| Crystal | Symmetry | Case | measured | Functional | Remark | Result |
|---|---|---|---|---|---|---|
| NbReSi | P-62m | (10-10) surface, 11.8 Å film | - | PBEsol | - | mean NN distance 2.507 Å; distance between the top and bottom atomic planes of the slab 10.23 Å; shortest interatomic distance 2.352 Å |
| Tl(111) | Im3̄m, cubic | 16.1 Å film | - | RPBE | doubtful | DOS within ~0.2 eV of EF 0.306 states/eV per atom |
| SnSc₂Te₄ | R3̄m, rhombohedral | neutral Va_Sn, 28-atom cell | - | rev-vdW-DF2 | - | average outward breathing displacement of the defect's nearest neighbours 0.002 Å; maximum displacement of a host atom from its unrelaxed position 0.106 Å |
| Co₂NiSi₆ | P3̄m1, trigonal | neutral Si_Ni, 36-atom cell | - | PBEsol | - | DOS within ~0.4 eV of EF 0.252 states/eV per atom |
| IrO₂ | P4₂/mnm, tetragonal | N_O, 1 in 16 | - | PBE | - | cell parameter a 4.543 Å; c-axis lattice parameter 3.186 Å; average distance from the impurity site to the 3 nearest atoms 1.937 Å; relative change in mean atomic volume 0.003 % |
| Li₂AgSn | F4̄3m, cubic | neutral Va_Ag, 32-atom cell | - | PBE | - | average outward breathing displacement of the defect's nearest neighbours -0.092 Å; maximum displacement of a host atom from its unrelaxed position 0.104 Å |
| SrCdSbF(100) | P4/nmm, tetragonal | 8.9 Å film | - | PBEsol | - | γ_surf 0.57 J m-2 |
| Zn₄SO₃ | P4̄3m, cubic | - | - | HSE06@PBE | - | calculated largest eigenvalue gap in the neighborhood of the Fermi level 1.824 eV; calculated energy of the lowest unoccupied state relative to the highest occupied state 1.824 eV |
| PtSSe | P3m1, trigonal | neutral Va_S (site 4 of 4), 36-atom cell | - | PBE+D3(BJ) | - | DOS within ~0.4 eV of EF 0.276 states/eV per atom |
| Sn4SiGe3 | P3m1 | neutral Si vacancy, 32-atom cell, from the pure elements | - | RPBE | doubtful: it includes the strain energy of another functional's geometry | ΔEf -0.88 eV |
| FeCoB₂ | I4̄m2, tetragonal | - | - | r2SCAN | - | DOS within ~0.2 eV of EF 0.313 states/eV per atom; spin polarization near the Fermi level -42.56 %; maximum atom-resolved spin moment 1.852 Bohr magnetons |
| ZrSSe | C2/m | sheet, 2 layers | - | PET-OMAD-S+D3(BJ) (machine-learned potential) | - | cleaving energy 0.76 J m-2 |
| Pb₄S₂SeTe(112̄0) | R3m, rhombohedral | 11.0 Å film | - | BLYP | - | IP 4.28 eV |
| NbMo3CN3 | P3m1 | O substituting for N (site 2 of 3), 1 in 12 | - | PBEsol | - | energy of substitution -0.57 eV |
| Na₂Zn(101) | I4/mcm, tetragonal | 4.5 Å film | - | r2SCAN | doubtful: it includes the strain energy of another functional's geometry | γ_surf 0.31 J m-2 |
| fcc Co | - | - | Co (cubic close-packed (fcc), nanocrystalline, Fm-3m): ordered moment 1.8 μB (film, 21.6 nm, for Co, 300 K, SQUID magnetometry) | PBE | - | DOS within ~0.4 eV of EF 1.121 states/eV per atom; spin polarization near the Fermi level -58.78 %; maximum atom-resolved spin moment 1.602 Bohr magnetons |
| SiGe2N4 | P21/m | Al substituting for Si, 1 in 4 | - | PBE | - | cell parameter a 7.991 Å; b lattice parameter 3.060 Å; c-axis lattice parameter 8.033 Å; average distance from the impurity site to the 4 nearest atoms 1.856 Å; relative change in mean atomic volume 1.744 % |
| W₂MoSi₆(001) | Fmmm, orthorhombic | 13.6 Å film | - | PBEsol | - | work function φ 4.40 eV |
| YSc₄N₅(001) | I4/m, tetragonal | 9.1 Å film | - | r2SCAN | - | γ_surf 1.23 J m-2 |
| YIn3 | - | (111) film, about 10 Å thick, with Al for the outermost In | - | PBEsol | - | calculated band gap Eg 0.00 eV |
| Y₃InN₄ | Pmmm, orthorhombic | neutral Cuᵢ, 32-atom cell | - | LDA | - | calculated largest eigenvalue gap in the neighborhood of the Fermi level 0.370 eV; calculated energy of the lowest unoccupied state relative to the highest occupied state 0.000 eV |
| fluorite-type AuGa₂(110) | - | 11.0 Å film | - | PBE | - | mean NN distance 2.680 Å; distance between the top and bottom atomic planes of the slab 9.087 Å; shortest interatomic distance 2.649 Å |
| Zr₂GeSiO₈ | I4̄, tetragonal | - | - | MACE-MPA-0 (machine-learned potential) | - | atomic volume 10.6 A^3/atom |
| Ba₃SrH₆N₂Se₁₂ | P6̄, hexagonal | P_Se (2-fold site), 1 in 12 | - | r2SCAN | - | net spin magnetisation per cell 1 Bohr magnetons |